Rb6PdGe4Cl24 (space group C2/m) by HSE06 hybrid DFT → calculated electronic band gap 2.91 eV
LaFeF6 (space group R-3) by r2SCAN+U, with HSE06's ε∞ → static dielectric constant ε_0 22.1
MnP-type WP by r2SCAN meta-GGA → average volume per atom 14.5 Å³ per atom [lab value: volume = 14.39 Å³/atom (diffraction)]
LiFe2GaRh2O8 (space group P43212), temperature: 300, grain: 50 by r2SCAN+U (remark: without scattering by spins) → r2SCAN+U Boltzmann-transport lattice thermal conductivity κ_l along the highest-κ direction at 300 K 20.54 W m-1 K-1, average lattice thermal conductivity of the isotopically pure crystal at 300 K (BTE, r2SCAN+U) 20.31 W m-1 K-1, BTE-calculated LTC along the a axis at 300 K using r2SCAN+U 20.10 W m-1 K-1, lattice contribution to the thermal conductivity along b at 300 K (Peierls–Boltzmann equation, r2SCAN with a Hubbard U correction) 20.10 W m-1 K-1, κ_ph ∥ c (300 K, BTE, r2SCAN with Hubbard U) 20.54 W m-1 K-1
CuScTe2 (space group P3m1), temperature: 300 by derived from AMSET without the carriers' screening of phonons (r2SCAN's bands fitted to HSE06's, with spin-orbit coupling), and from the phonons' Boltzmann equation (r2SCAN) → dimensionless figure of merit at 900 K, optimised over electron concentration, with the phonon thermal conductivity scaled from 300 K 1.74
CsCuZnTiSe4 (space group Ama2) by HSEsol → static dielectric constant ε_0 7.8
SrPd2Ge (0001) surface (space group R-3m) by r2SCAN meta-GGA → surface energy 0.95 J m⁻²
AcTe3 (space group Cmcm) by r2SCAN+rVV10 → transport spin polarisation P_t (negative for minority spin) 0.00 %, RMS Fermi velocity v_F,rms 14.90 10⁵ m/s, smallest principal value of the plasma frequency tensor 0.46 eV, ρ × λ 22.3 10⁻¹⁶ Ω m², minimum ρλ over the transport axes 14.9 10⁻¹⁶ Ω m², ω_p (E ∥ a) 7.03 eV
Li19Cu2Zn3Si8 (space group R3m) by r2SCAN, for the best-conducting or the mean polarisation (remark: above a zero of ε1 at 1.29 eV that is too damped to count) → lowest plasmon energy (best-conducting or mean polarization) 14.40 eV
WSb2O8 (space group Pc) by r2SCAN+rVV10 → average volume per atom 11.6 Å³ per atom
Zn3CrN4 (space group Pmn21) by G0W0 with spin-orbit coupling → calculated electronic band gap 2.04 eV
LaTiN2 (space group P4/nmm) by r2SCAN+rVV10 → polarization contrast in reflectance at 633 nm 4 points